## LiS2Y (R-3m)
r2SCAN+rVV10, Reuss's bound at 300 K results
bulk modulus (Reuss bound) at 300 K calculated with r²SCAN: 47.5 GPa

## BCTi2 (Cmcm)
r2SCAN results
net spin moment: 0.0 μB/atom

## CdCsLuTe3 (Cmcm)
an optimally tuned hybrid (PBE-based, with a spin-orbit correction) results
calculated lowest direct band gap minus fundamental band gap from the optimally tuned hybrid: 0.06 eV

## CdZnSe2 (P-4m2), (100) surface
r2SCAN+rVV10 results
surface energy γ: 0.5 J/m^2

## Au17La2 (R-3m)
r2SCAN results
formation energy per atom: -0.3 eV atom⁻¹

## calcium tungstate (P2/c)
r2SCAN results
shear modulus of elasticity: 36 GPa
Young's modulus (Y): 95 GPa
experiment: CaWO4 (I41/a): Young's modulus 96 GPa; CaWO4 (tetragonal, I41/a): shear modulus 37.23 GPa (293 K, Hill average of measured adiabatic single-crystal elastic constants)

## Ti9O2N4 (P-3c1), (01-14) surface
r2SCAN results
vacuum work function: 3.0 eV

## HfMoP (P-62m)
r2SCAN+rVV10 results
density: 10.91 g cm⁻³
decomposition energy ΔE_d (compound minus competing phases): -89 meV/atom
cohesion energy: 6.47 eV atom⁻¹
N(E_F): 0.33 per eV per atom

## Al3Ga2Ta2Zn (P-4m2)
r2SCAN results
d component of the Ta-projected density of states at E_F: 0.680 per eV per Ta atom

## Sr2InN (Cmcm)
r2SCAN results
net spin moment: 0.0 μB/atom

## beta-tellurium trioxide
r2SCAN results
calculated E_gap: 2.0 eV
experiment: band gap 3.25 eV (VF3-type rhombohedral (phase I, beta-TeO3), powder)

## CdGa2GeN4 (I-42m)
HSE06 results
calculated minimum direct energy gap: 2.44 eV
calculated band-gap energy (incl. SOC): 2.43 eV